Computed values

1. Ag$_5$PdSn$_2$ in Pmm2, no. 25: DFT (PBE) density of states within about 0.2 eV of the Fermi level 0.295 states/eV per atom
2. H$_4$K$_2$Mg in I4/mmm, no. 139, +2.4% biaxial strain in the (001) plane: DFT (PBEsol) strain normal to the (001) plane -1.232 %
3. Br$_3$CsTi in P6$_3$/mmc, no. 194, +1% biaxial strain in the (0001) plane: DFT (PBEsol) density of states within about 0.2 eV of the Fermi level 0.543 states/eV per atom, spin polarisation near the Fermi level 78.02 %, energy relative to the unstrained cell 0.347 meV/atom, mean in-plane stress, positive in tension 0.295 GPa
4. MgI2 in R-3m, -2.4% biaxial strain in the (0001) plane: SevenNet-l3i5+D3(BJ) (machine-learned potential) lowest optical phonon at the zone centre (negative if imaginary) 58.45 cm⁻¹
5. Mg4S2SeTe in P3m1: DFT (PBEsol) density 2.957 g/cm³, mean distance to the nearest neighbour 2.506 Å, lattice constant a 4.200 Å, lattice constant c 13.53 Å, mean distance from the Mg site to its 4 nearest neighbours 2.567 Å
6. calcium disilicide (CaSi$_2$) in P6/mmm, no. 191, on the lattice of BaSi2: DFT (PBE) (remark: doubtful) mean Fermi velocity 7.229 10⁵ m/s
7. As$_2$Ga$_4$PSb in Pmm2, no. 25: DFT (PBE) volume 24 Å³ per atom
8. Cu$_4$Li$_3$NbO$_8$ in C2/m, no. 12, +1.2% uniaxial strain along [001]: MACE-MPA-0 (machine-learned potential) energy relative to the unstrained cell 0.645 meV/atom, uniaxial stress, positive in tension 1.682 GPa
9. ZrO2 in P42/nmc, at 6 GPa: GLLB-SC calculated smallest direct gap 7.296 eV; vs expt.: ZrO2 (tetragonal, P42/nmc): smallest direct gap 5.87 eV (film, nanostructure, 5 nm layers in Al2O3 nanolaminate, Al2O3 absorption subtracted, optical transmission and reflection)
10. Nb$_2$O$_{10}$TaV in Pm, no. 6, at 1.5 GPa: r2SCAN meta-GGA (remark: doubtful) electron effective mass 2.61 electron masses
11. Na4CuFeF8 in I4/mcm: PBE+U magnetic moment 0.4 μB per atom
12. O$_4$SnW in Pnna, no. 52, +1.2% biaxial strain in the (010) plane: DFT (PBEsol) volume 14 Å³ per atom; vs expt.: unstrained O4SnW (Pnna): volume 13.65 Å³/atom (diffraction)
13. tetragonal PdO in P42/mmc: r2SCAN meta-GGA volume 13 Å³ per atom; vs expt.: volume 12.23 Å³/atom (diffraction)
14. GaInO$_3$ in C2/m, no. 12: DFT (PBE) calculated smallest direct gap 1.361 eV; vs expt.: band gap 3.3 eV (β-Ga2O3 type, approximate)
15. Nb2GaC MAX phase in P63/mmc: r²SCAN+rVV10 (remark: doubtful: it includes the strain energy of another functional's geometry) formation energy -0.6 eV per atom
16. SrTiO3 in P4mm, +0.8% biaxial strain in the (001) plane: r2SCAN meta-GGA energy relative to the unstrained cell 1.812 meV/atom, mean in-plane stress, positive in tension 2.901 GPa